molybdenum oxide (Mo9O26) in P2/c, no. 13
functional: r2SCAN+U
ΔEf: -1.9 eV atom⁻¹
experiment: Mo9O26 (phase not stated): formation enthalpy = -6531 kJ/mol

GdSAt in Pmmn
functional: r2SCAN+rVV10
ΔEf: -1.9 eV atom⁻¹

W3TeSe5 in Cmc21
functional: r2SCAN+rVV10
ΔEf: -0.5 eV atom⁻¹

NaCaSn3GeAs4 in R-3m
functional: r2SCAN+rVV10
ΔEf: -0.4 eV atom⁻¹

CuSTbTe in P21/c, no. 14
functional: HSE
ΔEf: -1.4 eV atom⁻¹

hafnium tin carbide (Hf6Sn3C4) in P-6m2, no. 187
functional: r²SCAN
ΔEf: -0.8 eV atom⁻¹

hafnium platinum antimonide (Hf3Pt3Sb4) in I-43d, no. 220
functional: r²SCAN
ΔEf: -0.8 eV atom⁻¹

Hf3Si4AsTe in Amm2
functional: r²SCAN
ΔEf: -0.7 eV atom⁻¹

bismuth copper bromide (BiCuBr4) in I41/a, no. 88
functional: r²SCAN
ΔEf: -0.6 eV atom⁻¹

LuNb3O6 in P6322
functional: r²SCAN
ΔEf: -3.0 eV atom⁻¹

Ti2CoSi2 in C2/m
functional: r²SCAN
ΔEf: -0.8 eV atom⁻¹

copper vanadium oxide (CuV2O5) in Pnma, no. 62
functional: r²SCAN
ΔEf: -2.2 eV atom⁻¹

ZrNi3Ga2 in P63/mmc
functional: r²SCAN
ΔEf: -0.5 eV atom⁻¹

hexagonal GST-147
functional: vdW-DF-cx
ΔEf: -0.1 eV atom⁻¹
experiment: formation enthalpy = -135.32 kJ/mol (layered tetradymite-like, 298 K, silver-saturated, extrapolated from 455-505 K, EMF of galvanic cells)

2H-MoSeS in P63mc
functional: r2SCAN+rVV10
ΔEf: -0.9 eV atom⁻¹

Pd37Se6 in Amm2
functional: r2SCAN+rVV10
ΔEf: -0.1 eV atom⁻¹

Na2HfTe3 in C2/m
functional: r2SCAN+rVV10
ΔEf: -1.1 eV atom⁻¹

calcium nitride (CaN4) in I41/amd, no. 141
functional: r2SCAN+rVV10
ΔEf: -0.4 eV atom⁻¹

Cu12O18Si5Sn in P1, no. 1, spin-restricted
functional: B3LYP
ΔEf: -1.6 eV atom⁻¹

MgNb2O6 in C2
functional: GGA-PBEsol
ΔEf: -2.7 eV atom⁻¹
experiment: MgNb2O6 (Pbcn): formation enthalpy = -2576 kJ/mol (powder, DSC heat of reaction of MgO with Nb2O5)

Ca7Mn8O48Si17 in P1, no. 1
functional: r2SCAN+U
ΔEf: -2.9 eV atom⁻¹

tantalum tungsten nickel nitride (Ta3WNi2N) in Fd-3m, no. 227
functional: GGA-PBEsol
ΔEf: -0.6 eV atom⁻¹

barium mercury telluride (BaHgTe2) in Pa-3, no. 205
functional: r2SCAN+rVV10
ΔEf: -1.1 eV atom⁻¹

N2Si2Zn in P-3m1, no. 164
functional: r²SCAN
ΔEf: -0.5 eV atom⁻¹